Simulation summary

We ran HSE03 on monoclinic TiSnPt2S2Se6 [Cm, no. 8] and found that its theoretical electronic band gap is 0.55 eV.

We ran DFT-LDA on a sheet of Sn2S3Se [Cm] (2 layers) and found that its theoretical electronic band gap is 0.89 eV.

We ran GGA-PBE on a sheet of InSbTe3 and found that its theoretical electronic band gap is 0.28 eV.

We ran HSE06@PBE on a (10-10)-oriented film of gallium nitride (GaN) (about 14 Å thick, with In for the outermost Ga) and found that its theoretical electronic band gap is 1.58 eV.

We ran GGA-PBEsol on the (010) surface of monoclinic CoAg2Cu [C2/m, no. 12] (5.4 Å film) and found that its theoretical electronic band gap is 0.00 eV.

When the (100) surface of orthorhombic SrCaSi [Pnma, no. 62] (8.1 Å film) is calculated with HSE, the theoretical electronic band gap is 0.57 eV.

When a 2D form of rhombohedral TiSn2Se6 [R-3, no. 148] (1 layer) is calculated with GGA-PBE, the theoretical electronic band gap is 0.00 eV.

We ran DFT-LDA on the (100) surface of monoclinic HfTi [C2, no. 5] (6.6 Å film) and found that its theoretical electronic band gap is 0.00 eV.

We ran GGA-PBEsol on the (100) surface of orthorhombic HfSnO4 [Cmmm, no. 65] (10.1 Å film) and found that its theoretical electronic band gap is 1.16 eV.

We ran DFT-LDA on cubic Pa4S7O [P-43m, no. 215] and found that its theoretical electronic band gap is 0.00 eV.

We ran LDA+U on the (100) surface of orthorhombic TiGeO4 [Pmn21, no. 31] (5.8 Å film) and found that its theoretical electronic band gap is 3.00 eV.

When the (010) surface of orthorhombic In2Ga [Fmmm, no. 69] (7.2 Å film) is calculated with GGA-PBEsol, the theoretical electronic band gap is 0.00 eV.

We ran vdW-DF-C09 on monoclinic TiGe2O6 [C2/c, no. 15] and found that its theoretical electronic band gap is 3.05 eV.

We ran GGA-PBE on the (001) surface of ramsdellite manganese dioxide [Pnma, no. 62] (6.9 Å film) (remark: not the ground state) and found that its theoretical electronic band gap is 0.64 eV. In the lab, bulk MnO2 (P42/mnm) shows a band gap of 0.26 eV (powder).

We ran optB88-vdW on the (10-11) surface of lonsdaleite (carbon) [P63/mmc, no. 194] (4.8 Å film, hydrogen-capped) (remark: doubtful) and found that its theoretical electronic band gap is 4.44 eV. When C (diamond, Fd-3m) is measured, the band gap is 5.47 eV (undoped).

When the (101) surface of tetragonal cobalt distannide (CoSn2) [I4/mcm, no. 140] (8.2 Å film) is calculated with GGA-PBE, the theoretical electronic band gap is 0.00 eV.

We ran GGA-PBE on the (11-20) surface of NaCu4Sb2 [R-3m] (8.6 Å film) and found that its theoretical electronic band gap is 0.00 eV.

We ran GGA-PBEsol on the (010) surface of HfZrO4 [Pc] (5.2 Å film) and found that its theoretical electronic band gap is 3.96 eV.

We ran vdW-DF-cx on the (11-20) surface of MgCdZn2S4 [R3m] (7.8 Å film) and found that its theoretical electronic band gap is 2.65 eV.

When a (110)-oriented film of scandium nitride (ScN) (about 10 Å thick, with Ta for the outermost Sc) is calculated with GGA-PBEsol, the theoretical electronic band gap is 0.00 eV.

We ran PBEsol+D3(BJ) on a 2D form of rhombohedral bismuth selenide [R-3m, no. 166] (3 layers) and found that its theoretical electronic band gap is 0.46 eV. When Bi2Se3 (tetradymite-type, 2 quintuple layers, R-3m) is measured, the optical gap is 0.8 eV (few layers, film, 2 layers, optical absorption).

When hexagonal manganese telluride (MnTe) [P63/mmc, no. 194] is calculated with HSE, the theoretical electronic band gap is 0.00 eV. Measurements on MnTe (NiAs type, P63/mmc) find a band gap of 1.3 eV.

We ran PW91 on In6AlGaSe8 [P-42m] and found that its theoretical electronic band gap is 0.16 eV.

When tetragonal aluminum tantalate (AlTaO4) [I41md, no. 109] is calculated with GGA-PBE, the theoretical electronic band gap is 2.68 eV.